DFT results

* Co$_6$HfGe$_4$ [#187]: vdW-DF2 mean density of states in a window of roughly ±0.4 eV centred on E$_F$ 0.944 states/eV per atom
* SrAuAl [Pnma], on the lattice of CaAuAl: WC mean density of states in a window of roughly ±0.4 eV centred on E$_F$ 0.424 states/eV per atom
* Mo4Mn5CrNi2 [C2/m]: PBEsol mean density of states in a window of roughly ±0.4 eV centred on E$_F$ 1.022 states/eV per atom, Voigt–Reuss–Hill shear modulus 140.2 GPa, aggregate Young's modulus Y (VRH) 363.2 GPa, isotropic Poisson ratio (VRH) 0.295, v$_L$ (polycrystal) 7.111 km s⁻¹, transverse sound velocity v$_t$ of the polycrystalline aggregate 3.832 km s⁻¹
* TaMoCN [#156], P3m1 ordering, 12% unlike pairs: r2SCAN mean density of states in a window of roughly ±0.4 eV centred on E$_F$ 0.302 states/eV per atom
* LiMgCu$_{12}$Al$_2$ [#44]: r2SCAN mean density of states in a window of roughly ±0.4 eV centred on E$_F$ 0.252 states/eV per atom
* Pd$_8$Sn$_2$Bi [#12], +1.6% [100] uniaxial strain, lateral dimensions fixed: r2SCAN mean density of states in a window of roughly ±0.4 eV centred on E$_F$ 0.424 states/eV per atom, energy difference ΔE with respect to the unstrained lattice 1.987 meV per atom, axial stress under uniaxial loading (tensile positive) 2.333 GPa
* Hf$_2$Te [#12]: r2SCAN+SOC mean density of states in a window of roughly ±0.4 eV centred on E$_F$ 0.673 states/eV per atom
* MoReS$_4$ [#164]: r2SCAN+D3(BJ) mean density of states in a window of roughly ±0.4 eV centred on E$_F$ 0.524 states/eV per atom
* ordered In$_{0.5}$Ga$_{0.5}$Al$_5$N$_5$As [#1]: rMS-RPBEl mean density of states in a window of roughly ±0.4 eV centred on E$_F$ 0.037 states/eV per atom
* Ca2RuAu3O6 [C2/m]: optPBE-vdW mean density of states in a window of roughly ±0.4 eV centred on E$_F$ 0.419 states/eV per atom, spin polarisation near the Fermi level 13.64 %, largest on-site spin moment 1.569 μ_B
* TaTiNbW$_4$Cr [#166], R$\bar{3}$m ordering, 100% unlike pairs: r2SCAN mean density of states in a window of roughly ±0.4 eV centred on E$_F$ 0.838 states/eV per atom, relative energy vs. R3m ordering -0.314 meV per atom
* FeNi$_9$Cu$_2$ [#123]: mTASK mean density of states in a window of roughly ±0.4 eV centred on E$_F$ 0.855 states/eV per atom, spin polarisation near the Fermi level -68.60 %, largest on-site spin moment 3.310 μ_B
* Y$_2$FeC [#71], AFM, alternating (110) planes: GAM mean density of states in a window of roughly ±0.4 eV centred on E$_F$ 0.901 states/eV per atom, largest on-site spin moment 2.515 μ_B, E − E$_{FM}$ (reference started ferromagnetic) -103.9 meV per Fe atom
* MnFe3Ni8 [Fmmm], +4.5% shear strain between [001] and [010]: EV93 mean density of states in a window of roughly ±0.4 eV centred on E$_F$ 0.864 states/eV per atom, spin polarisation near the Fermi level -45.12 %, largest on-site spin moment 3.132 μ_B
* ordered Mg$_{1.5}$Cd$_{0.5}$Hf$_2$Pd$_3$ [#6]: PBEsol (remark: doubtful: the average over energy may be far from the value at the Fermi level itself, and can even change the other way) mean density of states in a window of roughly ±0.4 eV centred on E$_F$ 0.645 states/eV per atom
* Sn$_2$CdS$_3$ [#139], ordered I4/mmm structure: OFR2 mean density of states in a window of roughly ±0.4 eV centred on E$_F$ 0.072 states/eV per atom
* Ti$_5$As$_3$ [#193]: SOGGA mean density of states in a window of roughly ±0.4 eV centred on E$_F$ 0.903 states/eV per atom
* MgWSe4 [P2/c]: MN15-L mean density of states in a window of roughly ±0.4 eV centred on E$_F$ 0.208 states/eV per atom
* ordered ZrS$_{0.5}$Se$_{1.25}$Te$_{0.25}$ [#156]: sX-LDA mean density of states in a window of roughly ±0.4 eV centred on E$_F$ 0.174 states/eV per atom
* wolframite-type FeWO$_4$, (001)-plane biaxial strain: +0.75%: PBEsol mean density of states in a window of roughly ±0.4 eV centred on E$_F$ 0.479 states/eV per atom, spin polarisation near the Fermi level -99.77 %, largest on-site spin moment 3.546 μ_B, energy difference ΔE with respect to the unstrained lattice 0.780 meV per atom, half-trace of the in-plane stress tensor (compression negative) 1.960 GPa [expt.: FeWO4 (P2/c): ordered moment = 4.75 μB (for Fe, at 30 K, by neutron diffraction, on a powder)]
* AgIn5 [I4/mcm], at 1 GPa: HSE06 (remark: doubtful) mean density of states in a window of roughly ±0.4 eV centred on E$_F$ 0.321 states/eV per atom
* TaNbSi2P2 [Pm]: mBEEF mean density of states in a window of roughly ±0.4 eV centred on E$_F$ 0.416 states/eV per atom
* Co$_9$ZnGa$_2$ [#123], P = 12 GPa: PBEsol+SOC mean density of states in a window of roughly ±0.4 eV centred on E$_F$ 1.435 states/eV per atom, largest on-site spin moment 1.504 μ_B, largest single-atom μ$_{orb}$ (magnitude) 0.107 μ_B
* CrPd$_{12}$Zn$_3$ [#123]: PBEsol mean density of states in a window of roughly ±0.4 eV centred on E$_F$ 0.987 states/eV per atom, spin polarisation near the Fermi level 13.76 %, Voigt–Reuss–Hill shear modulus 54.87 GPa, aggregate Young's modulus Y (VRH) 149.8 GPa, second-order elastic constant C$_{11}$ 226.8 GPa, second-order elastic constant C$_{12}$ 165.8 GPa